Calculated properties

crystal  symmetry  system  functional  remark  formation energy [eV/atom]  experiment
rhombohedral Zn3In2Se6  R3, #146  -  PET-OMat-S+D3(BJ) (machine-learned potential)  -  -0.59  -
Mg3Hg2Se5  I-4m2  -  MS1  doubtful: it includes the strain energy of another functional's geometry  -0.90  -
tetragonal BaCuAs  I41md, #109  -  PBEsol  -  -0.73  -
orthorhombic Nb2IrPdSi2  Pmc21, #26  -  MACE-MPA-0 (machine-learned potential)  -  -0.77  -
mohite (Cu2SnS3)  -  -  LDA  doubtful: it includes the strain energy of another functional's geometry  -0.42  formation enthalpy -264 kJ/mol (from its formation enthalpy from sulphides)
tetragonal Ba4Ga6Al8SiGe  I-42m, #121  -  PBEsol  -  -0.39  -
orthorhombic SnGePb5Si  P222, #16  -  PBEsol  -  0.34  -
tetragonal LaCoPdSb2  P4/nmm, #129  -  SCAN+rVV10  doubtful: it includes the strain energy of another functional's geometry  -0.83  -
monoclinic Ta2W3S10  Cm, #8  2D form, 1 layer  r2SCAN-L  doubtful: it includes the strain energy of another functional's geometry  -0.99  -
tetragonal MgZnGe2P4  I-4, #82  -  PBEsol  -  -0.24  -
rhombohedral BaIrRh2In4  R-3m, #166  -  PET-OMat-S (machine-learned potential)  -  -0.30  -
hexagonal Y3PtZn3Si2  P-62m, #189  -  r2SCAN  -  -0.84  -